rhombohedral TiFe$_3$Bi$_3$CaO$_{12}$ in R3; PBEsol; magnetic moment 0.55 μB per atom
trigonal SnCoFe in P3m1; WC; magnetic moment 1.02 μB per atom; vs lab value: SnCoFe (P63/mmc): saturation moment per atom 0.98 μB (polycrystal, 5 K, SQUID magnetometry)
tetragonal Pt$_7$Cr in I4/mmm, uniaxial ε_[001] = +3%, ε$_⊥$ = 0; r2SCAN (remark: doubtful); magnetic moment 0.42 μB per atom
rhombohedral HfNi$_2$BaO$_6$ in R$\bar{3}$c; PBE+U; magnetic moment 0.20 μB per atom
Ni7Cu2 in C2/m; AM05; magnetic moment 0.39 μB per atom
tetragonal Zr$_4$CoN$_5$ in I4/m, moments aligned ferromagnetically; OFR2; magnetic moment 0.24 μB per atom
tetragonal Bi$_2$Ni$_2$CeLa in P$\bar{4}$m2; v2-sregTM; magnetic moment 0.15 μB per atom
tetragonal Al$_3$Fe$_4$ in I4/mmm; r2SCAN; magnetic moment 1.33 μB per atom
cubic SnTi$_3$ in Pm$\bar{3}$m, in the unit cell of Sc$_3$Sn; PBEsol; magnetic moment 0.00 μB per atom
tetragonal GaCo$_2$Sc$_3$ in P4/mmm, ↑↓↑↓ spin stacking of (100) planes; r2SCAN; magnetic moment 0.00 μB per atom
monoclinic Ag$_3$NiRh$_2$ in C2/m; r2SCAN; magnetic moment 0.40 μB per atom
rhombohedral TiMn$_2$ZnO$_6$ in R3; LDA; magnetic moment 0.20 μB per atom